- C14H12F12I2N2 in P-1, under 6 GPa pressure: HSE06+D3(BJ) (remark: doubtful) hole eff. mass (directional harmonic avg.) 3.081 mₑ
- Li5 P1 Te1 in P4/mmm: MACE-MPA-0 (machine-learned potential) formation energy -0.76 eV atom⁻¹
- Ba1 Bi2 O6 Zr1 in R3: DFT (PBEsol) (remark: doubtful) hole eff. mass (directional harmonic avg.) 1.801 mₑ
- Al3 Rh4 Sc1 in R-3m: DFT (r2SCAN) theoretical density 7.974 g/cm³, mean NN distance 2.563 Å, lattice constant a 4.295 Å, cell parameter along the c axis 21.02 Å, average distance from the Al site to its first coordination shell 2.758 Å
- La1 Mn1 Sn2 Ti1 in I-4m2: MACE-MPA-0 (machine-learned potential) lowest optical phonon frequency at Γ (imaginary shown as negative) 68.04 cm-1
- simple cubic P: DFT (LDA) (remark: doubtful: it includes the strain energy of another functional's geometry) E − E(Pa-3) -1097 meV/atom
- Se5 Te1 Zr3 in R3, -4.5% biaxial strain parallel to (0001): HSE06+D3(BJ) density of electronic states g(E) within roughly 0.2 eV on either side of the Fermi level 0.042 states/eV per atom
- C2H6Zn in P21/c, under 6 GPa pressure: rVV10 lowest optical phonon frequency at Γ (imaginary shown as negative) 78.21 cm-1
- P3Cl14Br in I4/m, -3% uniaxial strain along [110]: DFT (PBEsol) average volume per atom 25.8 Å³ per atom
- Sr3PbO4 in Pm-3m: hybrid DFT (HSE06) lattice constant a 5.165 Å, theoretical density 6.438 g/cm³, mean NN distance 2.582 Å
- Co1 Ni4 Pd3 in I4/mmm: DFT (r2SCAN) elastic stiffness c13 169.6 GPa, elastic stiffness c33 255.5 GPa, elastic stiffness c44 121.0 GPa, maximum atom-resolved spin moment 2.196 μB, μ_orb of the most magnetic element 0.084 μB, ν (Hill average) 0.325
- Ag1 Bi1 Ca2 S4 in P2/m: optPBE-vdW calculated Eg^dir 1.203 eV
- 211 MAX phase Nb2AlC: DFT (r2SCAN) bulk modulus B 182 GPa; vs observed: bulk modulus = 208 GPa (anvil cell compression)
- Ca2 I6 Mn1 in P-31m, under 1 GPa pressure: DSH total magnetic moment per atom 0.56 μ_B/atom
- C7H8N4S in P21: r²SCAN+D3(BJ) (remark: doubtful: two programs disagree under rVV10) lattice constant a 4.286 Å
- Ni1 Pd1 Si1 in P4/nmm: DFT (PBEsol) lowest optical phonon frequency at Γ (imaginary shown as negative) 128.6 cm-1
- Ni2 Se3 in R-3, -1% biaxial strain parallel to (0001): PET-MAD-S 1.6 (machine-learned potential) average volume per atom 17.3 Å³ per atom
- SrPb2SnTe3S in Pm, -2% uniaxial strain along [100]: DFT (PBEsol) average volume per atom 31.9 Å³ per atom
- Co4 Ge4 Nb3 in Immm: vdW-DF density of electronic states g(E) within roughly 0.4 eV on either side of the Fermi level 0.720 states/eV per atom
- HfMn2Ni9 in I4/mmm, I4/mmm order with 67% unlike pairs: DFT (PBEsol) total magnetic moment per atom 0.72 μ_B/atom
- Ag2 Cu3 Pd1 Sn6 in P3m1, uniaxial [0001] strain of +1%: PET-OMAD-S (machine-learned potential) average volume per atom 19.9 Å³ per atom
- NiGeOS in P4/nmm: r²SCAN+rVV10 density of electronic states g(E) within roughly 0.2 eV on either side of the Fermi level 0.475 states/eV per atom
- Cd2 O4 S1 in P2/c: DFT (r2SCAN) (remark: doubtful: it includes the strain energy of another functional's geometry) formation energy -1.33 eV atom⁻¹
- tetragonal YSi2: SevenNet-l3i5 (machine-learned potential) average volume per atom 19.4 Å³ per atom; vs observed: YSi2 (P6/mmm): volume = 17.71 Å³/atom (diffraction)
- USi3 in Pm-3m, +0.5% biaxial strain in the (001) plane: DFT (PBEsol) average volume per atom 15.9 Å³ per atom; vs observed: unstrained USi3 (Pm-3m): volume = 16.44 Å³/atom (diffraction)
- Se4 Sn5 Te1 in I4/mmm: TPSS average volume per atom 28.6 Å³ per atom
- Pt1 Se8 Sn2 Ti1 in P2/m, under 2 GPa pressure: rev-vdW-DF2 density of electronic states g(E) within roughly 0.4 eV on either side of the Fermi level 0.310 states/eV per atom
- Cr1 Mn2 Pt1 in Fm-3m: DFT (r2SCAN) (remark: doubtful) ν (Hill average) 0.335
- Pb1 S3 Se2 Zn4 in Imm2: hybrid DFT (HSE06) calculated Eg^dir 2.277 eV, hole eff. mass (directional harmonic avg.) 0.945 mₑ
- Bi1 In1 in P4/nmm, uniaxial [110] strain of -1%: MACE-MPA-0 (machine-learned potential) (remark: doubtful: it relaxed to a cell whose proportions differ from the given one's by over 8%) average volume per atom 31.8 Å³ per atom; vs observed: unstrained Bi1 In1 (P4/nmm): volume = 29.88 Å³/atom (diffraction)
- Fe1 O4 Sb1 in I41md, ε_biax = +2.4% in the (001) plane, all other strains zero: DFT (PBEsol) maximum atom-resolved spin moment 3.734 μB, elastic strain energy 14.03 meV/atom, avg. in-plane stress (+ = tension) 7.971 GPa
- cubic perovskite SrFeO3 in Pm-3m, all spins aligned parallel: MS-B86bl average volume per atom 11.5 Å³ per atom